Computed values

* TiNb2CN2 [Cm]: r²SCAN energy of formation -1.05 eV/atom
* ordered SrMg0.5Zn0.5 [P4mm, tetragonal]: PET-OMAD-S (machine-learned potential) energy of formation -0.03 eV/atom
* La4IrZn3 [P4/mmm, tetragonal]: PET-OMat-S (machine-learned potential) volume 25.7 Å³/atom
* Ca3BPO3 [P63/mmc, hexagonal]: PBEsol+D3(BJ) lowest optical phonon at the zone centre (negative if imaginary) 88.28 cm⁻¹
* Hf4N [Pm-3m], -2.25% uniaxial strain along [001], other dimensions held: r²SCAN mean distance to the nearest neighbour 2.408 Å, shortest distance from N to its first shell of neighbours 2.199 Å, longest distance from N to its first shell of neighbours 2.249 Å
* Hf6Nb2VIn3 [Cmmm]: r²SCAN (remark: doubtful) energy of formation -0.19 eV/atom
* BaSrPdAl [R3m, rhombohedral]: optB86b-vdW volume 35.1 Å³/atom
* Si2S [Cmcm, orthorhombic], 2 GPa: rVV10 volume 20.6 Å³/atom
* LaAlO3 (lanthanum aluminate) [Imma, orthorhombic]: r²SCAN volume 10.9 Å³/atom; vs experiment: LaAlO3 (Pm-3m): volume 11.11 Å³/atom (diffraction)
* In3Al2Sb3As2 [R3m, rhombohedral]: PET-OMat-S (machine-learned potential) volume 31.1 Å³/atom
* chalcopyrite zinc silicon nitride, ε_biax = +3% in the (110) plane, all other strains zero: GGA-PBEsol (remark: without LO-TO splitting) top optical phonon 814 cm-1
* In2Ga5P3As4 [R3m]: GGA-PBEsol (remark: without LO-TO splitting) top optical phonon 361 cm-1
* HfMoSn2S8 [C2/m], at 1 GPa: PET-OMat-S (machine-learned potential) (remark: without LO-TO splitting) top optical phonon 329 cm-1
* Ag2GaBTe2Se2 [C2]: PBEsol+D3 (remark: doubtful) hole mass (harmonic mean over directions) 0.610 m_e
* BeZnTe2 [Pmc21, orthorhombic]: GGA-PBEsol lowest optical phonon at the zone centre (negative if imaginary) 46.74 cm⁻¹, mean electronic relative permittivity 8.147, mean lattice thermal conductivity at 300 K 17.91 W/(m K), mean lattice thermal conductivity at 300 K with a single isotope of each element 19.07 W/(m K), long-wavelength refractive index (mean over directions) 2.854
* Cs2LiAgThO4 [Cm, monoclinic], cell parameters taken from Rb2LiAgThO4: HSE (remark: without LO-TO splitting) top optical phonon 624 cm-1